Within MS2, Co₆Zn₃Si₂Ge in Cmmm is found to have a density of states within about 0.4 eV of the Fermi energy of 0.553 states/eV per atom.
In₂AlNAs₂ in P3m1 (in the unit cell of In₂AlNSb₂) was studied in HSE06 hybrid DFT, where its lowest optical phonon frequency at Γ (imaginary shown as negative) equals 48.39 1/cm.
Within DFT (PBEsol), CsTlSe in P4/nmm is found to have a lowest optical phonon frequency at Γ (imaginary shown as negative) of -26.29 1/cm.
TiSiSb in P4/nmm was studied in DFT (PBEsol), where its electrical resistivity at 300 K equals 20.7 micro-ohm cm.
Within HSE06 hybrid DFT, SnSiO4 in I-4 (-3.6% uniaxial strain along [100]) is found to have a computed band gap of 5.23 eV.
Within MS-B86bl, Zr2TiAg in P42/mmc (remark: doubtful: it includes the strain energy of another functional's geometry) is found to have an enthalpy of formation of -0.02 eV per atom.
Within r2SCAN meta-GGA, LaRhF₆ (lanthanum rhodium fluoride) in R3̄ (remark: doubtful: it relaxed to a cell whose proportions differ from the given one's by over 8%) is found to have a hole effective mass (harmonic mean over directions) of 5.046 mₑ, a Hill shear modulus of 10.82 GPa, an isotropic Young's modulus in the Voigt–Reuss–Hill (VRH) scheme of 26.93 GPa, an elastic stiffness constant C11 of 26.70 GPa and an elastic stiffness constant C12 of 4.55 GPa.
Within HISS, K₃CdH₅ (potassium cadmium hydride) in I4/mcm is found to have a computed minimum direct energy gap of 5.059 eV.
Within DFT (PBEsol), Gd₃KNa₂S₆ (gadolinium potassium sodium sulfide) in C2/m is found to have an aggregate shear-wave velocity VS of 2.550 km s⁻¹ and a Debye characteristic temperature from elastic data of 292.9 K.
intermetallic Mn₃Pb in Pm3̄m was studied in r2SCAN meta-GGA (remark: not the ground state), where its density of states within about 0.2 eV of the Fermi energy equals 1.143 states/eV per atom, its mean Fermi speed equals 3.142 10⁵ m/s, its spin polarisation near the Fermi level equals -69.84 % and its maximum local spin moment equals 4.080 μ_B.
KTlInNbTe₄ in I222 was studied in TASK (remark: doubtful), where its CBM effective mass equals 1.26 mₑ.
Ba₃PdO₄ (barium palladium oxide) in I4/mmm was studied in r2SCAN meta-GGA, where its enthalpy of formation equals -2.26 eV per atom.
chi-WCo₃ (under uniaxial strain of -3% in the [0001] direction) was studied in PET-OMat-S (machine-learned potential), where its volume equals 11.3 Å^3/atom. Experiment gives unstrained WCo3 (P63/mmc) a volume of 11.69 Å³/atom (diffraction).
Within DFT (PBEsol), GaSbAs2 in R-3m (on the lattice of GaAlAs2) is found to have a lowest optical phonon frequency at Γ (imaginary shown as negative) of 136.9 1/cm, a ρph(300 K) in the ab plane of 5.570 micro-ohm cm, a phonon-limited resistivity along the c axis at room temperature of 5.067 micro-ohm cm, a λe-ph of 0.380 and an electronic mean free path ℓ at room temperature of 16.57 nm.
Na₃ScP₂O₈ in C2/m was studied in r2SCAN meta-GGA, where its mean distance d_avg of the 6 nearest atoms from the Sc site equals 2.109 Å.
Within r2SCAN meta-GGA, Ca4Mg2Sb3As in Cm is found to have a lowest optical phonon frequency at Γ (imaginary shown as negative) of 65.62 1/cm, a mean high-frequency relative permittivity of 8.665 and a directionally averaged long-wavelength refractive index of 2.944.
Within r2SCAN meta-GGA, PbAl₄Sb₄S in R3m (in the unit cell of CdAl₄Sb₄S) is found to have a computed minimum direct energy gap of 1.090 eV.
Within DFT-LDA, CaY₂F₈ (calcium yttrium fluoride) in C2/m (remark: doubtful: it relaxed to a cell whose proportions differ from the given one's by over 8%) is found to have an enthalpy of formation of -4.26 eV per atom.
Within HSE06 hybrid DFT, SrCaSSe in R3m is found to have a computed band gap of 3.13 eV.
MoBr₆ (molybdenum bromide) in R3̄ (at a pressure of 8 GPa) was studied in r2SCAN+rVV10 (remark: without LO-TO splitting), where its highest Γ-point phonon frequency equals 261 1/cm.
BeMg3Se4 in R3m was studied in DFT (PBEsol), where its enthalpy of formation equals -1.04 eV per atom.
Zn₃S₂Se in R3m (biaxial ε∥ = +4.5%, (0001) plane) was studied in r2SCAN meta-GGA, where its computed minimum direct energy gap equals 2.033 eV.
lithium niobite (LiNbO₂) (under uniaxial strain of +1% in the [112̄0] direction) was studied in PET-MAD-S 1.6+D3(BJ) (machine-learned potential), where its strain-induced change in total energy equals 1.023 meV atom⁻¹ and its axial stress under uniaxial loading (tensile positive) equals 3.439 GPa.
Within PET-OMat-S (machine-learned potential), intermetallic Ta₂V₃Ni in R3̄m is found to have an enthalpy of formation of -0.15 eV per atom.